First-principles data

At the GW (G0W0 from r2SCAN) level, Ge4 S1 Se3 (space group Pmn2_1, no. 31) (start: r²SCAN) shows a calculated band gap of 1.15 eV. Experimentally, GeS0.25Se0.75 (alloy, Pnma) has a band gap of 1.27 eV (nanostructure, diffuse reflectance).
According to r2SCAN+U, CaHoV2O6 (space group Pc) (remark: 4f levels left out) has a calculated band gap of 0.54 eV.
At the DFT-PBEsol level, Ti2GaO (space group P63/mmc) shows a calculated band gap of 0.00 eV.
At the DFT (r2SCAN) level, In3AsO7 (space group C2221) shows a calculated band gap of 1.50 eV.
According to hybrid DFT (HSE06), Ge3 Se1 Te2 (space group P-3m1, no. 164) has a calculated band gap of 0.42 eV.
At the r2SCAN+rVV10 level, CsAuSnSe3 (space group C2/m) shows a calculated band gap of 1.34 eV.
According to DFT (r2SCAN), N64 Sb1 Ta63 (space group Fm-3m, no. 225) has a calculated band gap of 0.00 eV.
At the hybrid DFT (HSE06) level, Li3 N3 Re1 (space group P2_1/c, no. 14) shows a calculated band gap of 2.76 eV.
At the hybrid DFT (HSE06) level, pyrochlore Ce2Nd2O7 (remark: 4f levels left out) shows a calculated band gap of 3.85 eV.
At the r2SCAN+rVV10 level, CdGa4Sb4Se (space group R3m) shows a calculated band gap of 0.46 eV.
According to r2SCAN+rVV10, trechmannite (AgAsS2) has a calculated band gap of 1.49 eV. Experiment gives AgAsS2 (phase not stated) a band gap of 1.95 eV.
At the hybrid DFT (HSE06) level, As4 Hf3 (space group I-43d, no. 220) shows a calculated band gap of 0.00 eV.
At the DD-r2SCANH with spin-orbit coupling level, O9 Sb2 Si3 (space group P6_3/m, no. 176) shows a calculated band gap of 7.02 eV.
According to r2SCAN+D4, As1 Cd1 P1 Si1 (space group Cc, no. 9) has a calculated band gap of 1.44 eV.
According to hybrid DFT (HSE06), Cl4 K2 Te1 (space group I4/mmm, no. 139) has a calculated band gap of 2.94 eV.
At the r2SCAN+rVV10 level, wurtzite magnesium selenide shows a calculated band gap of 3.32 eV. In experiments on MgSe (zinc blende, F-43m), the band gap is 4.05 eV (300 K).